| compound | space group | case | method | remark | result | experimental value |
|---|---|---|---|---|---|---|
| Bi₃SbSe₃Te₃ | Cm | under biaxial strain of +3% in the (001) plane, other dimensions fixed | GFN1-xTB (tight binding) | - | E(ε) − E(0) 11.62 meV per atom; average of the two in-plane principal stresses (tension taken as positive) 1.933 GPa | - |
| K2AuInI6 | P4/mmm | at 2 GPa | DFT (PBE) | doubtful | density of states within about 0.2 eV of the Fermi energy 0.106 states/eV per atom | - |
| LaNiGa2 | Cmmm | at 3 GPa | r2SCAN meta-GGA | - | maximum distance from La to its first-shell neighbors 3.339 Å; dilatation ΔV/V -3.070 % | - |
| AsB₂Ga₂N₃ | R3m | pressurized to 1 GPa | DFT-LDA | - | calculated energy band gap 0.0 eV | - |
| Ag₃AuIn₂ | P6̄m2 | under biaxial strain of +3.6% in the (0001) plane, other dimensions fixed | r2SCAN+D3(BJ) | - | density of states within about 0.2 eV of the Fermi energy 0.224 states/eV per atom | - |
| tetragonal tungsten silicide | I4/mmm | under uniaxial strain of -2.4% in the [001] direction | DFT (PBE) | without LO-TO splitting | highest optical phonon frequency at Γ 472 cm^-1 | WSi2 (I4/mmm): highest zone-centre phonon = 450 cm⁻¹ (film, Raman scattering) |
| O₆RuSnSr₂ | I4/m | - | BLYP | not the ground state | density of states within about 0.2 eV of the Fermi energy 0.432 states/eV per atom; spin polarization near the Fermi level -99.61 %; maximum local spin moment 1.356 Bohr magnetons | - |
| FeGe₂SeTe₂ | P3m1 | - | DFT-LDA | not the ground state | total magnetic moment per atom 0.3 μB per atom | - |
| As₂K₄Zn | R3̄m | - | PET-MAD-S 1.6 (machine-learned potential) | - | arithmetic mean of the Voigt and Reuss shear moduli 9.17 GPa; Hill-averaged Young's modulus 23.42 GPa; elastic constant C11 32.67 GPa; elastic constant C12 10.61 GPa; elastic constant C13 7.19 GPa; elastic constant C33 42.52 GPa | - |
| iridium(IV) sulfide (IrS₂) | P6₃/mmc | - | r2SCAN meta-GGA | - | density of states within about 0.2 eV of the Fermi energy 0.751 states/eV per atom | - |
| InGaO3 | I4/mcm | - | DFT (PBE) | - | conduction-band effective mass 0.12 mₑ | - |
| hexagonal Mg₂Ni | - | (101̄0) plane strained biaxially by -1.2% | DFT (PBEsol) | - | density of states within about 0.4 eV of the Fermi energy 0.484 states/eV per atom; E(ε) − E(0) 2.213 meV per atom; average of the two in-plane principal stresses (tension taken as positive) -1.831 GPa | - |
| CdPbTe₂ | P3m1 | - | DFT (PBE) | - | atomic volume 42 Å3/atom | - |
| BaSb₂ | P6/mmm | - | TPSS | - | density of states within about 0.2 eV of the Fermi energy 0.564 states/eV per atom; average electron speed at the Fermi level 4.871 10⁵ m/s | - |
| Ti3V2N5 | Immm | - | LAK | - | density of states within about 0.2 eV of the Fermi energy 0.636 states/eV per atom | - |
| FH₂Sc | P4/mmm | cell parameters taken from InH₂F | PW91 | - | arithmetic mean of the Voigt and Reuss shear moduli 22.60 GPa; Hill-averaged Young's modulus 58.23 GPa; elastic constant C11 130.9 GPa; elastic constant C12 5.74 GPa; elastic constant C13 0.66 GPa | - |